DFT results

As measured, Ga0.5In0.5As (alloy, F-43m) has a band gap of 0.72 eV (polycrystal, 300 K, direct, n = 5e16 to 2.5e18 cm-3, photoconductivity). DFT-PBEsol gives trigonal indium gallium arsenide InGaAs$_2$ in #156 (at the lattice parameters of InGaP$_2$) a calculated energy gap of 0.00 eV.

DFT (r2SCAN) predicts that cubic potassium molybdenum iodide K$_3$MoI$_6$ in #225 has a calculated energy gap of 2.07 eV.

HSE06@PBE predicts that monoclinic In$_2$SbBr in #8 has a calculated energy gap of 0.67 eV.

DFT-PBEsol gives orthorhombic TiPO$_4$ in #63 (under biaxial strain of -0.5% in the (010) plane) a calculated energy gap of 0.00 eV.

GW (G0W0 from PBE) predicts that ZnSiN2 in P3m1 (+3.6% biaxial strain in the (0001) plane, other dimensions held) has a calculated energy gap of 1.13 eV.

DFT (r2SCAN) predicts that rhombohedral scandium indium oxide ScInO$_3$ in #161 has a calculated energy gap of 3.51 eV.

In experiments on Mo (Im-3m), the band gap is 0 eV (a metal, no gap). AM05 gives Mo a calculated energy gap of 0.00 eV.

DFT-PBEsol gives TaWC2 in C2/m (-2.25% biaxial strain in the (001) plane) a calculated energy gap of 0.00 eV.

DFT (LDA) predicts that Pb2SnTiO6 in I4/m (+1% biaxial strain in the (100) plane) has a calculated energy gap of 1.98 eV.

DFT-PBE predicts that Ba2TiSnO6 in Fm-3m has a calculated energy gap of 2.57 eV.

DFT-PBE predicts that monoclinic magnesium mercury telluride MgHg$_3$Te$_4$ in #8 (remark: doubtful: so small a gap may close between the k-points) has a calculated energy gap of 0.04 eV.

PBE0@PBE gives monoclinic aluminum indium gallium nitride AlIn$_2$GaN$_4$ in #8 a calculated energy gap of 2.33 eV.

DFT-PBE predicts that monoclinic zirconium niobium tungsten carbide Zr$_2$NbWC$_4$ in #12 has a calculated energy gap of 0.00 eV.

In experiments on CaSnO3 (Pnma), the band gap is 4.4 eV (powder, diffuse reflectance). HSE06@PBE predicts that cubic perovskite CaSnO$_3$ in #221 has a calculated energy gap of 3.53 eV.

WC gives hexagonal calcium copper silicide CaCuSi in #189 a calculated energy gap of 0.00 eV.

DFT (r2SCAN) predicts that rhombohedral yttrium indium gallium oxide YInGa$_2$O$_6$ in #146 has a calculated energy gap of 2.74 eV.